{"formula": "HfO4Th", "sg": "#15", "xc": "r²SCAN", "volume [Å³ per atom]": 14}
{"formula": "BaBiMn2Sb", "sg": "#63", "xc": "r²SCAN", "volume [Å³ per atom]": 29}
{"formula": "BiIPo", "sg": "#164", "xc": "r2SCAN+rVV10", "volume [Å³ per atom]": 40}
{"formula": "CsRbAu2Cd", "sg": "Imm2", "xc": "r²SCAN", "volume [Å³ per atom]": 33}
{"formula": "Al2LaO6Y", "sg": "#155", "xc": "r²SCAN", "volume [Å³ per atom]": 11}
{"formula": "AgSe2Y", "sg": "#166", "xc": "HSE", "volume [Å³ per atom]": 24}
{"formula": "ThCr2Si2-type BaRu2As2", "sg": "I4/mmm", "xc": "r²SCAN", "volume [Å³ per atom]": 21}
{"formula": "FPZn2", "sg": "#4", "xc": "r2SCAN+rVV10", "volume [Å³ per atom]": 16}
{"formula": "Sc2TiN3", "sg": "I4/mmm", "xc": "r²SCAN", "volume [Å³ per atom]": 11}
{"formula": "AuCl4Cs2", "sg": "#65", "xc": "r2SCAN+rVV10", "volume [Å³ per atom]": 33}
{"formula": "Be2CaSi2", "sg": "#12", "case": "NSP calculation", "xc": "r2SCAN+rVV10", "volume [Å³ per atom]": 15}
{"formula": "Al5Li5Sc6Zn2", "sg": "#123", "xc": "GGA-PBEsol", "volume [Å³ per atom]": 18}
{"formula": "Rb4BaSrAg2", "sg": "P3m1", "xc": "r²SCAN", "volume [Å³ per atom]": 64}
{"formula": "marcasite-type OsTe2", "xc": "r²SCAN", "volume [Å³ per atom]": 23, "measured": "OsTe2 (Pa-3): volume = 21.81 Å³/atom (diffraction)"}
{"formula": "ZrRuAs", "sg": "P-62m", "xc": "GGA-PBEsol", "volume [Å³ per atom]": 16}
{"formula": "AlIr2Th", "sg": "#166", "xc": "r²SCAN", "volume [Å³ per atom]": 18}
{"formula": "Ca2AcCu3O6", "sg": "P4/mmm", "xc": "r2SCAN+rVV10", "volume [Å³ per atom]": 13}
{"formula": "NaPSn", "sg": "#160", "xc": "r2SCAN+rVV10", "volume [Å³ per atom]": 25}
{"formula": "LiNbO3-type LiO3Ta", "xc": "r2SCAN+rVV10", "volume [Å³ per atom]": 10, "measured": "volume = 10.57 Å³/atom (293 K, diffraction)"}
{"formula": "ScNbO2F4", "sg": "Amm2", "xc": "r2SCAN+rVV10", "volume [Å³ per atom]": 16}
{"formula": "CoF3", "sg": "R-3c", "xc": "r²SCAN", "volume [Å³ per atom]": 12, "measured": "volume = 12.09 Å³/atom (diffraction)"}
{"formula": "NSTa", "sg": "#166", "xc": "r²SCAN", "volume [Å³ per atom]": 16}
{"formula": "GaTc2Ti", "sg": "#225", "xc": "DFT-LDA", "volume [Å³ per atom]": 14}
{"formula": "ILuO", "sg": "#129", "xc": "HSE06+D3", "volume [Å³ per atom]": 22, "measured": "volume = 22.80 Å³/atom (293 K, diffraction)"}